According to DFT (LDA), AgScO₂ (P4/mmm, tetragonal) (remark: doubtful) has a DOS within ~0.2 eV of EF of 0.393 states/eV per atom. According to DFT (LDA), ordered Sn₀.₆₂₅Si₀.₃₇₅ (P4̄3m, cubic) has a bulk modulus B0 of 60 GPa. According to DFT-PBE, Sc2InN3 (Immm) (-2.4% uniaxial strain along [100]) has a longest In–neighbour distance in the first coordination sphere of 2.328 Å and a mean transverse strain ε_trans of 0.526 %. According to GLLB-SC, B4N3P (R-3m) (+4.5% shear strain between [1-100] and [11-20]) has a harmonic mean of the directional hole effective masses of 1.247 m_e. At the DFT (LDA) level, ReSTe (R3m, rhombohedral) shows a DOS within ~0.2 eV of EF of 0.774 states/eV per atom and a mean Fermi speed of 3.062 10⁵ m/s. At the DFT-PBEsol level, HfW₂TiO₈ (Pm, monoclinic) (-3% uniaxial deformation along [010], cell otherwise fixed) shows a DOS within ~0.4 eV of EF of 0.328 states/eV per atom, a strain energy of 14.30 meV/atom and an axial stress under uniaxial loading (tensile positive) of -13.35 GPa. According to DFT-PBEsol, Sr₂ZrRuO₆ (I4/m, tetragonal) (ε_[100] = +2.4%, uniaxial) has a DOS within ~0.2 eV of EF of 0.260 states/eV per atom, a spin polarization around the Fermi energy of -93.69 %, a largest single-site spin moment (m_max) of 1.060 μB, a strain energy of 4.184 meV/atom and an axial stress under uniaxial loading (tensile positive) of 4.478 GPa. According to DFT-PBE, Sr₂NiTeO₆ (I4/m, tetragonal) (ε_[001] = +0.5%, uniaxial) (remark: not the ground state) has a cell volume per atom of 12.8 A^3/atom. In the lab, unstrained Sr2NiTeO6 (C2/m) shows a volume of 12.33 Å³/atom (diffraction). According to GFN1-xTB (tight binding), ordered InP₀.₅As₀.₅ (P4̄m2, tetragonal) (1 GPa) has a cell volume per atom of 26.8 A^3/atom. At the DFT-PBEsol level, zinc-blende GaSb (F4̄3m, cubic) shows an isotropic shear modulus μ (Hill approximation) of 30.79 GPa, a polycrystalline Young's modulus (Hill) of 77.10 GPa, a c11 of 81.11 GPa, a c12 of 37.22 GPa, a c44 of 38.62 GPa and a polycrystalline Poisson's ratio ν (Hill average) of 0.252. Experiment gives GaSb (F-43m) a shear modulus of 34.2 GPa (isotropic average of measured elastic constants), a Young's modulus of 88 GPa (zincblende, isotropic polycrystal average), a C11 of 88.87 GPa (single crystal, 293 K, ultrasonic), a C12 of 40.4 GPa (ZnS type, single crystal, adiabatic), a C44 of 43.16 GPa (single crystal, 298 K) and a Poisson's ratio of 0.248 (isotropic average of measured elastic constants). At the PBE+D3(BJ) level, Cd₅ZnS₆ (R3, rhombohedral) ((0001) in-plane biaxial strain of -2%) shows a conduction-band effective mass of 0.14 m_e. At the DFT-PBEsol level, C15 HfZn₂ (Fd3̄m, cubic) shows a cell volume per atom of 15.7 A^3/atom. In the lab, HfZn2 (Fd-3m) shows a volume of 16.34 Å³/atom (diffraction). According to PET-OMat-S (machine-learned potential), Pb3ZrTi2O9 (Pmm2) (+1.6% biaxial strain in the (001) plane) has a cell volume per atom of 14.1 A^3/atom. At the PBE+D3(BJ) level, AlB₂N₂P (P6̄m2, hexagonal) shows a theoretical lowest direct bandgap of 0.176 eV. At the AM05 level, ordered Pt₂Ge₀.₇₅Si₀.₂₅ (Pmm2, orthorhombic) shows a DOS within ~0.4 eV of EF of 0.388 states/eV per atom. At the SevenNet-l3i5 (machine-learned potential) level, cubic perovskite SrTiO₃ (remark: without LO-TO splitting) shows a highest-frequency Γ mode without LO–TO splitting of 505 cm^-1. When SrTiO3 (Pm-3m) is measured, the highest zone-centre phonon is 546.1 cm⁻¹ (cubic perovskite, single crystal, 300 K, FTIR reflectivity). According to DFT-PBEsol, TaC (F4̄3m, cubic) has a cell volume per atom of 13.8 A^3/atom. Experiment gives TaC (Fm-3m) a volume of 11.04 Å³/atom (diffraction). According to GFN1-xTB (tight binding), RuO2 (P42/mnm) (+2% biaxial strain in the (001) plane) has a cell volume per atom of 10.8 A^3/atom. As measured, unstrained RuO2 (P42/mnm) has a volume of 10.46 Å³/atom (diffraction). At the GLLB-SC level, a 2D sheet of SnGe₃S₂Se₂ shows a theoretical energy gap of 2.24 eV. At the PW91 level, PdCd₃ (Pm3̄m, cubic) (ε_[001] = -3%, uniaxial) shows a cell volume per atom of 19.3 A^3/atom. According to SevenNet-0 (machine-learned potential), SnSb₂O₆ (R3, rhombohedral) (R3 site ordering, fraction of unlike pairs = 35%) has an energy difference ΔE with respect to the R3 arrangement having 50% dissimilar-atom pairs of -4.970 meV/atom. At the PET-OMat-S (machine-learned potential) level, CuZr (Pm3̄m, cubic) (ε_[110] = -1%, uniaxial) shows a cell volume per atom of 17.4 A^3/atom. At the DFT-PBE level, Heusler Co₂MnTi shows a crystal density of 7.364 g/cc, an average nearest-neighbor distance of 2.528 Å, a unit-cell edge length a of 5.839 Å and a mean distance between the titanium site and the 8 closest atoms of 2.528 Å. According to DFT-PBE, PdNi₂ (Immm, orthorhombic) (spin-polarized, FM) has a cell volume per atom of 12.5 A^3/atom.